Calculated properties

[PET-OMat-S (machine-learned potential)] FePt₃Ni₂ [#47], (001) plane strained biaxially by +1.5%: mean atomic volume = 13.8 Å³/atom
[SevenNet-l3i5 (machine-learned potential)] alpha-lithium oxide, (001) plane strained biaxially by +2.4%: mean atomic volume = 8.8 Å³/atom; vs measured: unstrained Li2O (Fm-3m): volume = 8.19 Å³/atom (diffraction)
[GGA-PBE] FeCo2Pd [P4mm]: mean atomic volume = 12.4 Å³/atom
[PET-MAD-S 1.6 (machine-learned potential)] Ti₂SnMoS₈ [#12]: mean atomic volume = 20.7 Å³/atom
[CHGNet 0.3.0+D3(BJ) (machine-learned potential)] HfSnSi₂O₈ [#6], (001) plane strained biaxially by +1%: mean atomic volume = 10.1 Å³/atom
[GGA-PBE] SnGe₂Te₃ [#12]: mean atomic volume = 29.0 Å³/atom
[r²SCAN] TiHf₂O₆ [#21]: mean atomic volume = 22.8 Å³/atom
[PET-OMat-S (machine-learned potential)] LuW₆Sn₆ [#191]: mean atomic volume = 19.9 Å³/atom